Compound	Symmetry	System	Theory	Remark	Mean atomic volume [A^3/atom]	experimental value
CsLiTe	P-6m2	-	r²SCAN	-	37.9	-
AgPtZr	I4mm	-	OFR2	-	17.7	-
AlCo3W2	Cmmm	-1.2% isotropic strain within the (001) plane	GGA-PBEsol	-	12.1	-
FeRhF6	R-3	-	r²SCAN	-	12.1	-
MgSn3Sr	I-4m2	-	vdW-DF3-opt1	-	29.0	-
WTiPd4	P4/mmm	-	GGA-PBEsol	-	14.8	-
Ca5S2Se4Sr	C2/m	-	r²SCAN	-	25.9	-
OS3Si2	C2	+3% isotropic strain within the (010) plane	HSE06	-	21.9	-
α-Ga2O3	R-3c	-	PET-OMAD-S (machine-learned potential)	-	9.7	Ga2O3 (C2/m): volume 10.44 Å³/atom (273 K, diffraction)
Cu3SbTe2S2	Cmm2	-	HISS	-	23.4	-
AsTe2Y3	P-3m1	+0.75% isotropic strain within the (0001) plane	r²SCAN	-	27.9	-
Mn2Sn	I4/mmm	-	r²SCAN	doubtful	17.1	Mn2Sn (P63/mmc): volume 15.48 Å³/atom (diffraction)